Within hybrid DFT (HSE06), C8F8 (space group I41/a) is found to have a calculated direct band gap of 5.59 eV and a calculated band gap including spin-orbit coupling of 5.55 eV. In the lab, C8F8 (fluorographene) shows an optical gap of 3.1 eV (fluorinated graphene paper, approximate, optical transmission). Within DFT (r2SCAN), orthorhombic MgTeO3 (magnesium tellurite) (space group Pnma) is found to have a calculated direct band gap of 4.01 eV and a calculated band gap including spin-orbit coupling of 3.85 eV. Within GW (G0W0@r2SCAN), γ-elemental boron is found to have a calculated direct band gap of 2.37 eV, a quasiparticle renormalization factor Z at the VBM of 0.79 and a QP weight at the CBM of 0.80. As measured, it has a band gap of 2.1 eV (near-infrared and optical absorption edge). monoclinic K2O9Te4 (space group P2_1/c) was studied in DFT (r2SCAN), where its calculated direct band gap equals 3.45 eV and its calculated band gap including spin-orbit coupling equals 3.38 eV. Within hybrid DFT (HSE06), trigonal I2PbY2 (space group P-3m1) is found to have a calculated direct band gap of 0.92 eV and a calculated band gap including spin-orbit coupling of 0.00 eV. Within hybrid DFT (HSE06), AcGaRuO6 (space group P-31c) is found to have a calculated direct band gap of 1.55 eV. CuHg2TeO6 (space group C2/m) was studied in hybrid DFT (HSE06), where its calculated direct band gap equals 1.53 eV and its calculated band gap including spin-orbit coupling equals 1.52 eV. Within DFT (r2SCAN), triclinic B7Bi3O12 (space group P-1) is found to have a calculated direct band gap of 0.94 eV and a calculated band gap including spin-orbit coupling of 0.35 eV. orthorhombic KHg(CN)2Cl·H2O (space group Pnma) was studied in hybrid DFT (HSE06), where its calculated direct band gap equals 4.34 eV, its calculated band gap including spin-orbit coupling equals 4.07 eV and its calculated SOC-corrected minimum direct gap equals 4.22 eV. orthorhombic CrMn2Si6 (space group C222) was studied in DFT (r2SCAN), where its calculated direct band gap equals 0.29 eV. Within hybrid DFT (HSE06), monoclinic Br2Cl6K3Nb (space group C2/m) is found to have a calculated direct band gap of 1.89 eV, a calculated band gap including spin-orbit coupling of 1.74 eV and a calculated SOC-corrected minimum direct gap of 1.74 eV. trigonal Ba3Sb2 (tribarium diantimonide) (space group P-3m1) was studied in r2SCAN+rVV10, where its calculated direct band gap equals 0.75 eV and its calculated band gap including spin-orbit coupling equals 0.37 eV. Within hybrid DFT (HSE06), KY2AgS4 (space group Cmcm) is found to have a calculated direct band gap of 2.35 eV and a calculated band gap including spin-orbit coupling of 2.25 eV. Within hybrid DFT (HSE06), monoclinic Ga2Se2Te (space group Cc) is found to have a calculated direct band gap of 2.12 eV, a calculated band gap including spin-orbit coupling of 2.01 eV and a calculated SOC-corrected minimum direct gap of 2.01 eV. Within hybrid DFT (HSE06), rhombohedral BiLi3S3 (space group R-3) is found to have a calculated direct band gap of 3.18 eV, a calculated band gap including spin-orbit coupling of 2.23 eV and a calculated SOC-corrected minimum direct gap of 2.39 eV. Within hybrid DFT (HSE06), AuGaBrCl3 (space group P1) is found to have a calculated direct band gap of 4.71 eV, a calculated band gap including spin-orbit coupling of 3.60 eV and a calculated SOC-corrected minimum direct gap of 4.50 eV. triclinic C11H13CuN5O4 (space group P-1) was studied in hybrid DFT (HSE06), where its calculated direct band gap equals 3.15 eV. Within hybrid DFT (HSE06), Sr2CuAuSb2 (space group P-6m2) is found to have a calculated direct band gap of 0.20 eV and a calculated band gap including spin-orbit coupling of 0.00 eV. Within hybrid DFT (HSE06), triclinic CaFeO14P4V (space group P1) is found to have a calculated direct band gap of 1.82 eV. Rb2ScSi4O10F (space group I4/m) was studied in hybrid DFT (HSE06), where its calculated direct band gap equals 6.67 eV and its calculated band gap including spin-orbit coupling equals 6.61 eV. Within DFT (r2SCAN), monoclinic Cu2Ra2S5U (space group C2/m) is found to have a calculated direct band gap of 0.82 eV and a calculated band gap including spin-orbit coupling of 0.54 eV. Within hybrid DFT (HSE06), monoclinic C18H15NO5 (space group Cc) is found to have a calculated direct band gap of 4.12 eV and a calculated band gap including spin-orbit coupling of 4.12 eV. Within hybrid DFT (HSE06), monoclinic C8H10Cu2F4N4O2 (space group P2_1/c) is found to have a calculated direct band gap of 3.46 eV. Within hybrid DFT (HSE06), tetragonal NbO8ScSi2 (space group I-4m2) is found to have a calculated direct band gap of 4.69 eV and a calculated band gap including spin-orbit coupling of 4.49 eV. Within GW (G0W0@r2SCAN), 51R-carborundum is found to have a calculated direct band gap of 4.54 eV, a quasiparticle renormalization factor Z at the VBM of 0.80 and a QP weight at the CBM of 0.83. In the lab, SiC (cubic, F-43m) shows a smallest direct gap of 6.0 eV (300 K). monoclinic BaPRbSe4 (space group P2_1/m) was studied in r2SCAN+rVV10, where its calculated direct band gap equals 1.72 eV. triclinic Cs2H2O14P4Si (space group P-1) was studied in hybrid DFT (HSE06), where its calculated direct band gap equals 7.13 eV and its calculated band gap including spin-orbit coupling equals 7.13 eV. triclinic ClMnO6Se2Sm (space group P-1) was studied in hybrid DFT (HSE06) (remark: 4f levels left out), where its calculated direct band gap equals 4.86 eV. monoclinic BaBr6Pa (space group C2/m) was studied in r2SCAN+rVV10, where its calculated direct band gap equals 1.16 eV and its calculated band gap including spin-orbit coupling equals 0.98 eV. Within hybrid DFT (HSE06), tetragonal Au2ORb4 (space group I4/mmm) is found to have a calculated direct band gap of 1.39 eV, a calculated band gap including spin-orbit coupling of 1.25 eV and a calculated SOC-corrected minimum direct gap of 1.34 eV. Within hybrid DFT (HSE06), orthorhombic Ca2CdP2 (space group Cmc2_1) is found to have a calculated direct band gap of 2.05 eV and a calculated band gap including spin-orbit coupling of 2.01 eV. In the lab, it shows an optical gap of 1.98 eV (at an unstated temperature, by optical measurements). Within hybrid DFT (HSE06), Ag2Mg3(AsO4)3 (space group C2/c) is found to have a calculated direct band gap of 2.14 eV.